Simulation summary

crystal & space group & case & functional & remark & average volume per atom [Å³ per atom] & measured \\
\hline
PtSiY2 & Amm2, no. 38 & - & HSE06 hybrid DFT & - & 22.3 & - \\
NbP2 & P6/mmm & - & r2SCAN meta-GGA & - & 14.8 & - \\
Ba2FeTaO6 & Fm-3m & - & r2SCAN meta-GGA & not the ground state & 13.4 & - \\
Ge3Si & R3m, no. 160 & (0001)-plane biaxial strain: +2% & HSE06 hybrid DFT & - & 22.8 & - \\
CuScS2 & I-42d & - & PET-OMAD-S+D3(BJ) (machine-learned potential) & - & 19.6 & CuScS2 (P3m1): volume 18.40 Å³/atom (diffraction) \\
Cu2Ga2LuZr & P-6m2, no. 187 & - & r2SCAN meta-GGA & - & 17.3 & - \\
LiNbO3-type magnesium metasilicate & - & - & DFT (PBEsol) & - & 8.4 & MgSiO3 (Pbca): volume 10.39 Å³/atom (diffraction) \\
BaCaO6RaTe & F-43m, no. 216 & - & r2SCAN+D3(BJ) & - & 15.0 & - \\
AuCl3Rb4 & Pm-3m, no. 221 & - & DFT (PBEsol) & - & 36.4 & - \\
marcasite-type ruthenium ditelluride & - & - & WC & - & 22.5 & volume 22.66 Å³/atom (diffraction) \\
3R-silver indium oxide & - & (11-20)-plane biaxial strain: +1.6% & r2SCAN-L & - & 15.3 & unstrained AgInO2 (R-3m): volume 14.63 Å³/atom (diffraction) \\
B4Nb3 & Immm, no. 71 & - & WC & - & 10.3 & volume 10.97 Å³/atom (diffraction) \\
As6Ga5In3P2 & R3m, no. 160 & under 1 GPa & DFT (PBEsol) & - & 23.7 & - \\
kesterite-type CZGeS & - & (100)-plane biaxial strain: +3% & DFT (PBEsol) & - & 18.6 & - \\
hcp elemental cadmium & P63/mmc, no. 194 & uniaxially strained by -2.25% along [11-20] & HSE06 hybrid DFT & - & 22.2 & unstrained Cd (P63/mmc): volume 21.59 Å³/atom (diffraction) \\
TiW & I4/mmm & - & PET-OMAD-S (machine-learned potential) & - & 15.8 & - \\
CuSnTiZn & Pmmm, no. 47 & - & vdW-DF-C09 & - & 15.7 & - \\
Fe3GaSi2 & P6/mmm & -1.6% biaxial strain in the (0001) plane & HSE06 hybrid DFT & - & 13.7 & - \\
PtAuAg2 & P-6m2 & - & r2SCAN meta-GGA & - & 16.7 & - \\
Ti3SO5 & P31m & - & r2SCAN+D3(BJ)-ATM & - & 14.1 & - \\
InLa2Te & Cmcm, no. 63 & - & DFT (PBEsol) & - & 32.3 & - \\
magnesium dioxide & Pa-3, no. 205 & (001)-plane biaxial strain: -1% & PBEsol+D3(BJ) & - & 9.1 & - \\
AlCaZn & P4/nmm, no. 129 & - & PET-OMAD-S (machine-learned potential) & - & 22.1 & - \\
carbon & Fd-3m, no. 227 & (110)-plane biaxial strain: -1.5% & DFT-LDA & - & 5.4 & unstrained C (Fd-3m): volume 5.67 Å³/atom (diffraction) \\
AlMnRu & P4/nmm, no. 129 & - & r2SCAN meta-GGA & - & 12.4 & - \\
MoRu2 & I4/mmm, no. 139 & - & r2SCAN meta-GGA & - & 14.3 & - \\
Ca2SF2 & I4/mmm & - & r2SCAN meta-GGA & - & 16.5 & - \\
AuClLi2 & Fm-3m, no. 225 & - & DFT-LDA & - & 16.6 & - \\
AlCZr & P4/nmm, no. 129 & - & r2SCAN meta-GGA & - & 14.2 & - \\
Sc2Zn3Ge & R-3m & - & r2SCAN+SOC & - & 16.7 & - \\
CSiSn & Imm2, no. 44 & (001)-plane biaxial strain: +2.4% & r2SCAN+SOC & - & 17.6 & - \\
NbSb4 & C2/c & - & HISS & - & 27.4 & - \\